Within HSE06, Cu2InAlS4 [I-4] is found to have a calculated minimum direct band gap of 2.11 eV.
Ca5Al9 [R-3m] was studied in r2SCAN, where its V/N equals 22.5 Å^3/atom.
BaMg2GaSi (103) [I4mm] was studied in r2SCAN, where its adsorption energy of intact H2 (r²SCAN) equals -0.08 eV.
Within HSE06, PdP4F12 [I-43m] is found to have a calculated minimum direct band gap of 5.99 eV and a calculated fundamental gap including spin–orbit effects of 5.98 eV.
Ni4Rh3 [I4/mmm] was studied in r2SCAN, where its K_0 equals 228 GPa.
Within r2SCAN, Mn4FeGa [Cmmm] is found to have a formation enthalpy of -0.07 eV atom⁻¹.
Within the study of adsorption in HSE06 (starting from r2SCAN+rVV10's structures), disilicon tritelluride (0001) [P-31m] is found to have an adsorption energy E_ads of CO calculated with the HSE06 hybrid functional of 0.03 eV.
K2Se2O7 [C2/c] was studied in HSE06, where its calculated minimum direct band gap equals 5.43 eV and its calculated fundamental gap including spin–orbit effects equals 5.35 eV.
Ta3In [Pm-3n] was studied in PBEsol, where its ρ_calc equals 14.99 g/cm³, its formation energy ΔE_cp relative to the most competing phases equals 104 meV atom⁻¹ and its DOS(E_F) equals 1.63 per eV per atom.
Within r2SCAN, YSb3S6 [P2_1/m] is found to have an ε_elec from r2SCAN of 8.99.
Sc3SnO [P4/mbm] was studied in r2SCAN+rVV10, where its V/N equals 17.5 Å^3/atom.
Within r2SCAN, SrCd3O4 [Cmmm] is found to have a magnetization M of 0.00 μ_B/atom.
Within r2SCAN, K7Au3O2 [I4/mmm] is found to have a ρ_calc of 4.08 g/cm³, a formation energy ΔE_cp relative to the most competing phases of 20 meV atom⁻¹ and a cohesive energy (E_coh) of 2.56 eV atom⁻¹.
B2 RhGa (110) [Pm-3m] was studied in r2SCAN, where its adsorption energy of intact H2 (r²SCAN) equals -0.45 eV.
Within r2SCAN+U+rVV10, black dioptase (CuSiO3) [R-3] is found to have a V/N of 15.5 Å^3/atom. In the lab, it shows a volume of 15.50 Å³/atom (diffraction).
Tl9HoTe6 (301) [I4/m] was studied in r2SCAN+rVV10, where its surface energy σ equals 0.37 J/m^2.
Within r2SCAN, U2CoAl4Ge2 [I4/mmm] is found to have a magnetization M of 0.00 μ_B/atom.
Within a learned potential, on slabs that it relaxed and DFT didn't, Li2RuO3 [C2/m] (face: (1 3 1)) is found to have a mean surface energy γ of the equilibrium morphology (slabs relaxed by ML force field, not by DFT) of 1.24 J/m^2, a fractional contribution of the dominant facet family to the Wulff surface area, using MLFF-relaxed rather than DFT-relaxed slabs of 40.4 %, a Wulff shape flatness (MLIP-relaxed slabs, no DFT relaxation) of 1.16, an elongation of the Wulff construction from slabs optimized with a machine learning interatomic potential but not with DFT of 1.07, a sphericity of the equilibrium crystal shape from slabs relaxed with a machine-learning potential rather than DFT of 0.89 and a {131} contribution to the surface area of the equilibrium crystal shape (ECS), from slabs optimized with an ML potential rather than DFT of 40 %.
Within r2SCAN, MnFe5Al6 (132) [Cmmm] is found to have a surface energy σ of 1.67 J/m^2.
orthorhombic BiBO was studied in DD-RSH-CAM with spin-orbit coupling, where its calculated energy by which the lowest direct gap exceeds the band gap with the DD-RSH-CAM functional equals 0.04 eV.
BiZr2O2 [I4/mmm] was studied in r2SCAN, where its V/N equals 16.3 Å^3/atom.
Within r2SCAN, cubic Zn2Ti3O8 (110) is found to have an ionisation energy of 7.93 eV.
Within r2SCAN, Sc6GaSi2 [Immm] is found to have a formation enthalpy of -0.62 eV atom⁻¹.
Ta3Ni7 (10-1) [P-1] (spin-unpolarized) was studied in r2SCAN, where its surface energy σ equals 2.60 J/m^2.
Within HSE06, PtSiSb [Pbca] is found to have a p-type Fermi surface complexity factor calculated with the HSE06 hybrid functional of 4.9, a hole mass m_h along the lowest-mass direction with the HSE06 hybrid functional of 0.21 m₀, a HSE06-calculated hole mass m_h along the highest-mass direction of 0.33 m₀, a minimum same-k energy spacing between the topmost valence band and the next near the valence band maximum in HSE06 of 0.21 eV, an assured hole complexity factor calculated with the HSE06 hybrid functional of 4.4 and an assured valence-band density of states effective mass at the HSE06 level of 0.66 m₀.
Al2GeTe [I-42d] was studied in evGW0, where its calculated band gap E_g equals 1.93 eV.
Na3SrMnN3 [R-3] was studied in r2SCAN, where its highest magnetic moment on any atom equals 1.80 μB, its magnetization equals 0.00 T and its energy by which FM order is favored over the best competing order equals -84 meV per magnetic atom.
Within r2SCAN+rVV10, In2SbP [P-4m2] is found to have a shear modulus of elasticity of 27 GPa and a Young's modulus (Y) of 69 GPa.
Within r2SCAN+rVV10, KBaVS4 [Pnma] is found to have a magnetization M of 0.00 μ_B/atom.
The (101) surface of Bi12In3CrO28 [P1] was studied in r2SCAN, where its surface energy σ equals 0.49 J/m^2.
Within r2SCAN, SmAuIn [P-62m] is found to have a ρ_calc of 10.83 g/cm³, a formation energy ΔE_cp relative to the most competing phases of -64 meV atom⁻¹ and a DOS(E_F) of 0.41 per eV per atom.
ZnGa [Cmcm] was studied in revTPSS, where its ρ_calc equals 7.18 g/cm³ and its DOS(E_F) equals 0.28 per eV per atom.